Computed values

## triclinic iridium ditelluride
r²SCAN+rVV10 results
ρ<sub>calc</sub>: 10.17 g/cm^3
ΔE vs. competing phases: 32 meV/atom
cohesive energy per atom: 4.51 eV atom⁻¹
D(E<sub>F</sub>): 0.29 per eV per atom
expt.: IrTe2 (P-3m1): density 10.3 g/cm³ (X-ray density)

## Na2NbVN4 (P4mm)
HSE06 hybrid DFT results
calculated E<sub>g</sub> (direct): 0.73 eV

## PbHgBr4 (C2/m)
r²SCAN, of the electrons alone results
birefringence Δn: 0.305
n: 2.167

## Th2O3Se (P4/nmm), temperature: 300
DFT (PBEsol) results
τ<sub>4ph</sub>⁻¹/τ<sub>tot</sub>⁻¹ of heat-carrying modes (300 K, BTE, PBEsol): 4 %
thermal-conductivity-weighted median phonon mean free path Λ<sub>50</sub> at 300 K (Boltzmann transport, PBEsol): 34.6 nm

## KLa<sub>2</sub>GeCl<sub>2</sub> (#164)
r²SCAN+rVV10 results
ρ<sub>calc</sub>: 4.36 g/cm^3
ΔE vs. competing phases: 25 meV/atom
cohesive energy per atom: 4.49 eV atom⁻¹
D(E<sub>F</sub>): 0.28 per eV per atom

## Ti<sub>2</sub>CH (#156)
PBEsol, at 300 K with vibrations results
PBEsol volume at 300 K including vibrational effects: 10.20 Å³/atom

## Zn3F7 (Pmmm)
r²SCAN+rVV10 results
atomic volume: 13.1 Å³/atom

## SrCuPb (P63/mmc)
DFT (PBEsol) results
atomic volume: 26.6 Å³/atom

## Rb4BeP2 (R-3m)
HSE06 hybrid DFT results
calculated E<sub>g</sub> (direct): 1.84 eV

## Ba2SrCl6 (I4/mmm)
r²SCAN+rVV10 results
calculated E<sub>g</sub> (direct): 5.80 eV

## hexagonal bismuth phosphate, temperature: 300
Boltzmann equation in r²SCAN results
average κ<sub>L</sub> (r2SCAN, 300 K): 1.48 W m⁻¹ K⁻¹
lattice thermal conductivity along the least conductive direction at 300 K (BTE, r2SCAN): 1.13 W m⁻¹ K⁻¹
κ<sub>L</sub>,max/κ<sub>L</sub>,min at 300 K (r2SCAN, BTE): 1.95
average phonon linewidth-to-frequency ratio at 300 K from the Boltzmann transport equation with r2SCAN: 3.7 %
fraction of the phonon thermal conductivity carried by interband tunneling at 300 K (r2SCAN BTE): 21 %

## NiAs-type TiSe (P63/mmc)
r²SCAN+rVV10 results
ρ<sub>calc</sub>: 5.94 g/cm^3
ΔE vs. competing phases: 45 meV/atom
cohesive energy per atom: 5.08 eV atom⁻¹
D(E<sub>F</sub>): 0.53 per eV per atom

## TiCuGaSi (#47)
r²SCAN+rVV10 results
ΔE vs. competing phases: 86 meV/atom
D(E<sub>F</sub>): 0.28 per eV per atom

## LiRhSb (#129)
r2SCAN meta-GGA results
atomic volume: 18.3 Å³/atom

## rock-salt potassium hydride
r2SCAN meta-GGA results
formation energy: -0.29 eV atom⁻¹
expt.: formation enthalpy -57.74 kJ/mol (powder, 298.15 K, National Bureau of Standards evaluation of thermochemical measurements)

## silver bismuth sulfide (#15)
r2SCAN meta-GGA results
atomic volume: 23.4 Å³/atom
expt.: AgBiS2 (P-3m1): volume 22.79 Å³/atom (diffraction)

## Tl<sub>2</sub>Ge<sub>4</sub>O<sub>9</sub> (#176)
r2SCAN meta-GGA results
calculated energy band gap: 3.33 eV

## Pb<sub>2</sub>BiOF<sub>5</sub> (#44)
DFT (PBEsol) results
net magnetization: 0.00 Bohr magnetons per atom

## rock-salt yttrium arsenide
PBEsol, fully quasi-harmonic results
full-QHA α<sub>V</sub>/3 at 300 K (PBEsol): 10.2 ppm/°C

## Ba7Ga4Sb9 (Pmmn)
r²SCAN+rVV10, for the best-conducting or the mean polarisation results
remark: above a zero of ε1 at 0.83 eV that is too damped to count
lowest plasmon energy ħω_p (highest-conductivity or averaged polarization): 11.43 eV

## Lu<sub>5</sub>Si<sub>3</sub> (#193)
r2SCAN meta-GGA results
atomic volume: 22.2 Å³/atom
expt.: volume 22.35 Å³/atom (diffraction)

## YRe2SiC (Cmcm)
r2SCAN meta-GGA results
solar absorptivity of a planar surface: 43 %
plasmonic figure of merit −ε′/ε″ at 450 nm: 0.00
reflectivity R(λ = 450 nm): 43 %
reflectance difference between polarizations at 450 nm: 6 points

## Ca<sub>5</sub>P<sub>8</sub> (#12)
r²SCAN+rVV10 results
formation energy: -1.07 eV atom⁻¹

## HgZnBe2Te4 (I-4)
r²SCAN+rVV10 results
total (electronic + ionic) dielectric constant: 11.5